Computed values

Within PBE+D3(BJ), Ga4TeSeS2 [P3m1] is found to have an elastic stiffness c44 of 11.76 GPa.
Within PBEsol, spinel copper(II) gallate is found to have an elastic stiffness c44 of 72.14 GPa, a highest spin magnetic moment among all atomic sites of 0.606 Bohr magnetons, a polycrystalline Poisson's ratio ν (Hill average) of 0.385, a vL (polycrystal) of 6.314 km/s, a shear sound speed (polycrystalline) of 2.734 km/s and a Debye temperature from elastic wave velocities of 422.5 K.
Within PBEsol, In3P2Sb [P3m1] (remark: doubtful) is found to have an elastic stiffness c44 of 23.33 GPa, a polycrystalline Poisson's ratio ν (Hill average) of 0.379, an empirical-model Hv of 2.275 GPa, a vL (polycrystal) of 3.851 km/s, a shear sound speed (polycrystalline) of 1.702 km/s and a Debye temperature from elastic wave velocities of 188.1 K.
Within PET-OMat-S (machine-learned potential), NbSiC2 [P3m1] is found to have an elastic stiffness c44 of 38.78 GPa, a polycrystalline Poisson's ratio ν (Hill average) of 0.320, a vL (polycrystal) of 7.690 km/s, a shear sound speed (polycrystalline) of 3.959 km/s and a Debye temperature from elastic wave velocities of 569.0 K.
Within PBEsol, ordered BaAgP0.5Sb0.5 [P-6m2] (in the Ba2Ag2PAs lattice) is found to have an elastic stiffness c44 of 35.93 GPa.
Hf4ZrC4P [R3m] was studied in MACE-MPA-0 (machine-learned potential), where its elastic stiffness c44 equals 154.0 GPa, its polycrystalline Poisson's ratio ν (Hill average) equals 0.242, its vL (polycrystal) equals 6.312 km/s, its shear sound speed (polycrystalline) equals 3.684 km/s and its Debye temperature from elastic wave velocities equals 509.9 K.
boron phosphide [R-3m] was studied in GFN1-xTB (tight binding), where its elastic stiffness c44 equals 114.2 GPa, its polycrystalline Poisson's ratio ν (Hill average) equals 0.195, its empirical-model Hv equals 18.91 GPa, its vL (polycrystal) equals 10.73 km/s, its shear sound speed (polycrystalline) equals 6.610 km/s and its Debye temperature from elastic wave velocities equals 945.6 K. Experiment gives BP (F-43m) a Poisson's ratio of 0.15 (polycrystal, derived from nanoindentation modulus and X-ray bulk modulus), a Knoop hardness of 3200 kgf/mm² (100 g load) and a Debye temperature of 982 K.
Within PBE, NiPtF6 [R-3] is found to have an elastic stiffness c44 of 47.14 GPa and a highest spin magnetic moment among all atomic sites of 1.606 Bohr magnetons.
Pb4CdSnTe6 [P-3m1] was studied in MACE-MPA-0 (machine-learned potential), where its elastic stiffness c44 equals 20.18 GPa.
Within PBE, Cd2SnSe3 [P-3m1] (in the Pb2SnSe3 lattice) is found to have an elastic stiffness c44 of 7.05 GPa, a polycrystalline Poisson's ratio ν (Hill average) of 0.372, a vL (polycrystal) of 2.446 km/s, a shear sound speed (polycrystalline) of 1.103 km/s and a Debye temperature from elastic wave velocities of 120.1 K.
Within revPBE, face-centered cubic iridium is found to have an elastic stiffness c44 of 252.2 GPa, a polycrystalline Poisson's ratio ν (Hill average) of 0.235, a vL (polycrystal) of 5.353 km/s, a shear sound speed (polycrystalline) of 3.149 km/s and a Debye temperature from elastic wave velocities of 425.4 K. When it is measured, the C44 is 270 GPa (0 K), the Poisson's ratio is 0.26, the longitudinal speed of sound is 5.444 km/s (298 K, quasi-isotropic), the transverse speed of sound is 3050 m/s (fcc) and the Debye temperature is 420 K (calorimetric, fit of specific heat).
Sc2ZnO4 [R3m] was studied in MACE-MPA-0 (machine-learned potential), where its elastic stiffness c44 equals 54.71 GPa, its polycrystalline Poisson's ratio ν (Hill average) equals 0.332, its vL (polycrystal) equals 7.311 km/s, its shear sound speed (polycrystalline) equals 3.666 km/s and its Debye temperature from elastic wave velocities equals 526.1 K.
MoTi2N3 [P-3m1] was studied in PET-MAD-S 1.6 (machine-learned potential), where its elastic stiffness c44 equals 189.8 GPa, its polycrystalline Poisson's ratio ν (Hill average) equals 0.286, its vL (polycrystal) equals 8.195 km/s, its shear sound speed (polycrystalline) equals 4.486 km/s and its Debye temperature from elastic wave velocities equals 699.7 K.
bcc vanadium was studied in LDA, where its elastic stiffness c44 equals 8.62 GPa, its polycrystalline Poisson's ratio ν (Hill average) equals 0.441, its vL (polycrystal) equals 5.993 km/s, its shear sound speed (polycrystalline) equals 1.948 km/s and its Debye temperature from elastic wave velocities equals 284.1 K. When it is measured, the C44 is 43 GPa (single crystal, 300 K), the Poisson's ratio is 0.36 (293 K), the longitudinal speed of sound is 6.02 km/s, the transverse speed of sound is 2.8 km/s and the Debye temperature is 383 K (A2).
Within MACE-MPA-0 (machine-learned potential), YSc2Al2N5 [R3m] is found to have an elastic stiffness c44 of 123.5 GPa, a polycrystalline Poisson's ratio ν (Hill average) of 0.248, a vL (polycrystal) of 8.910 km/s, a shear sound speed (polycrystalline) of 5.155 km/s and a Debye temperature from elastic wave velocities of 768.3 K.
Within PET-OMat-S (machine-learned potential), Sn2Ge5C [R3m] is found to have an elastic stiffness c44 of 34.24 GPa, a polycrystalline Poisson's ratio ν (Hill average) of 0.239, an empirical-model Hv of 5.588 GPa, a vL (polycrystal) of 4.454 km/s, a shear sound speed (polycrystalline) of 2.607 km/s and a Debye temperature from elastic wave velocities of 301.1 K.
ordered AlP0.5As0.25Sb0.25 [R3m] was studied in GFN1-xTB (tight binding), where its elastic stiffness c44 equals 7.04 GPa, its polycrystalline Poisson's ratio ν (Hill average) equals 0.390, its empirical-model Hv equals 2.485 GPa, its vL (polycrystal) equals 5.163 km/s, its shear sound speed (polycrystalline) equals 2.191 km/s and its Debye temperature from elastic wave velocities equals 262.4 K.
Within SevenNet-0 (machine-learned potential), IrCo3Si4 [R3] is found to have an elastic stiffness c44 of 76.07 GPa, a polycrystalline Poisson's ratio ν (Hill average) of 0.346, a vL (polycrystal) of 5.908 km/s, a shear sound speed (polycrystalline) of 2.865 km/s and a Debye temperature from elastic wave velocities of 422.6 K.
LiY2ZnIn2 [P-6m2] was studied in PET-OMat-S (machine-learned potential), where its elastic stiffness c44 equals 32.36 GPa, its polycrystalline Poisson's ratio ν (Hill average) equals 0.265, its vL (polycrystal) equals 4.007 km/s, its shear sound speed (polycrystalline) equals 2.266 km/s and its Debye temperature from elastic wave velocities equals 262.6 K.
Within PET-OMat-S (machine-learned potential), MnRuGa2 [P4/mmm] is found to have an elastic stiffness c44 of 53.15 GPa, a polycrystalline Poisson's ratio ν (Hill average) of 0.322, a vL (polycrystal) of 4.520 km/s, a shear sound speed (polycrystalline) of 2.316 km/s and a Debye temperature from elastic wave velocities of 320.4 K.
palladium [Fm-3m] was studied in WC, where its elastic stiffness c44 equals 81.86 GPa, its polycrystalline Poisson's ratio ν (Hill average) equals 0.376, its vL (polycrystal) equals 4.781 km/s, its shear sound speed (polycrystalline) equals 2.128 km/s and its Debye temperature from elastic wave velocities equals 292.0 K. When Pd (Fm-3m) is measured, the C44 is 71.7 GPa (single crystal), the Poisson's ratio is 0.39 (296 K, annealed), the longitudinal speed of sound is 4372 m/s, or 4.372 km/s (polycrystal, 293 K), the transverse speed of sound is 2.005 km/s (cubic, 0 K) and the Debye temperature is 283 K (fcc, 0 K, calorimetric).
TiAlO3 [R3c] was studied in PET-OMat-S (machine-learned potential), where its elastic stiffness c44 equals 84.32 GPa, its polycrystalline Poisson's ratio ν (Hill average) equals 0.301, its vL (polycrystal) equals 8.600 km/s, its shear sound speed (polycrystalline) equals 4.587 km/s and its Debye temperature from elastic wave velocities equals 714.1 K.
rocksalt aluminum phosphide [Fm-3m] was studied in optB88-vdW, where its elastic stiffness c44 equals 46.20 GPa.
Pb2HgS2Te [P3m1] was studied in PBE, where its elastic stiffness c44 equals 10.21 GPa, its polycrystalline Poisson's ratio ν (Hill average) equals 0.390, its vL (polycrystal) equals 2.102 km/s, its shear sound speed (polycrystalline) equals 0.893 km/s and its Debye temperature from elastic wave velocities equals 93.18 K.
Within PET-OMat-S (machine-learned potential), RhFe4 [R-3m] is found to have an elastic stiffness c44 of 59.54 GPa.
Within LDA, CdSiSe2 [P-6m2] is found to have an elastic stiffness c44 of 17.78 GPa.
BiGa3Al2N6 [P3m1] was studied in PET-MAD-S 1.6 (machine-learned potential), where its elastic stiffness c44 equals 11.02 GPa.
Cd4Zn2S3Se3 [P3m1] was studied in PET-OMAD-S+D3(BJ) (machine-learned potential), where its elastic stiffness c44 equals 15.73 GPa, its polycrystalline Poisson's ratio ν (Hill average) equals 0.367, its vL (polycrystal) equals 4.049 km/s, its shear sound speed (polycrystalline) equals 1.855 km/s and its Debye temperature from elastic wave velocities equals 216.7 K.
CoCu [P-6m2] was studied in MACE-MPA-0 (machine-learned potential), where its elastic stiffness c44 equals 46.97 GPa, its polycrystalline Poisson's ratio ν (Hill average) equals 0.337, its vL (polycrystal) equals 5.210 km/s, its shear sound speed (polycrystalline) equals 2.581 km/s and its Debye temperature from elastic wave velocities equals 382.8 K.
Within PET-OMat-S (machine-learned potential), SnSi5C6 [P3m1] is found to have an elastic stiffness c44 of 138.5 GPa.
Within PBEsol, PdIn [Pm-3m] is found to have an elastic stiffness c44 of 56.84 GPa, a polycrystalline Poisson's ratio ν (Hill average) of 0.387, a vL (polycrystal) of 4.116 km/s, a shear sound speed (polycrystalline) of 1.769 km/s and a Debye temperature from elastic wave velocities of 230.9 K.
Within PET-MAD-S 1.6 (machine-learned potential), ZrNb3WC5 [R3m] is found to have an elastic stiffness c44 of 199.4 GPa, a polycrystalline Poisson's ratio ν (Hill average) of 0.262, a vL (polycrystal) of 7.415 km/s, a shear sound speed (polycrystalline) of 4.210 km/s and a Debye temperature from elastic wave velocities of 619.1 K.